Calculated properties

PET-OMAD-S (machine-learned potential) predicts that rhombohedral zinc diphosphide (ZnP2) (R3m, No. 160) has a cell volume per atom of 15.6 Å³/atom. Measurements on ZnP2 (P43212) find a volume of 19.82 Å³/atom (diffraction).
HSE06 gives trigonal SrTlO6Cl (P312, No. 149) a cell volume per atom of 13.6 Å³/atom.
PBEsol gives trigonal V3WSi2C6 (P3m1, No. 156) (P3m1 order with 33% unlike pairs) a cell volume per atom of 11.2 Å³/atom.
EAM (force field) gives orthorhombic Ag3Au5Al6 (Amm2, No. 38) a cell volume per atom of 17.4 Å³/atom.
r2SCAN gives tetragonal Ca2IrNi3P4 (P-4m2, No. 115) (at 8 GPa) a cell volume per atom of 14.0 Å³/atom.
MACE-MPA-0 (machine-learned potential) predicts that trigonal Ir3Si2 (P-3m1, No. 164) (+1% biaxial strain in the (0001) plane) has a cell volume per atom of 14.5 Å³/atom.
vdW-DF-C09 predicts that rhombohedral aluminum hydride (AlH3) (R-3c, No. 167) (at 5 GPa) has a cell volume per atom of 7.4 Å³/atom. When AlH3 (Pnnm) at ambient pressure is measured, the volume is 9.52 Å³/atom (293 K, diffraction).
rVV10 predicts that triclinic C10H8Cl2AgI2N2 (P-1, No. 2) (-3.6% biaxial strain in the (001) plane) has a cell volume per atom of 13.1 Å³/atom.
PBEsol gives orthorhombic RuCu5 (Cmmm, No. 65) (at 5 GPa) a cell volume per atom of 11.5 Å³/atom.
r²SCAN+D3(BJ) predicts that monoclinic TiTa2WS8 (P2/m, No. 10) has a cell volume per atom of 18.9 Å³/atom.
HSE06 predicts that orthorhombic Cs3KRb2O6 (Imm2, No. 44) (+2.4% biaxial strain in the (001) plane) has a cell volume per atom of 25.3 Å³/atom.
r2SCAN gives orthorhombic molybdenum diphosphide (MoP2) (Cmc21, No. 36) (at 9 GPa) a cell volume per atom of 14.1 Å³/atom.